rigid-ion Morse (force field) predicts that cubic Ba2SnTiO6 (Fm-3m) (under uniaxial strain of -3% in the [110] direction) has a cell volume per atom of 13.2 Å³ per atom.
r2SCAN gives hexagonal IrRhPt6 (P-6m2) a cell volume per atom of 15.1 Å³ per atom.
PBEsol predicts that PbZrO3 (P4mm) (-0.75% biaxial strain in the (001) plane) has a cell volume per atom of 14.3 Å³ per atom. When unstrained PbZrO3 (Pbam) is measured, the volume is 14.25 Å³/atom (300 K, diffraction).
PBEsol predicts that Ga (I-43d) has a cell volume per atom of 17.8 Å³ per atom. In the lab, Ga (Cmcm) shows a volume of 18.63 Å³/atom (220 K, diffraction).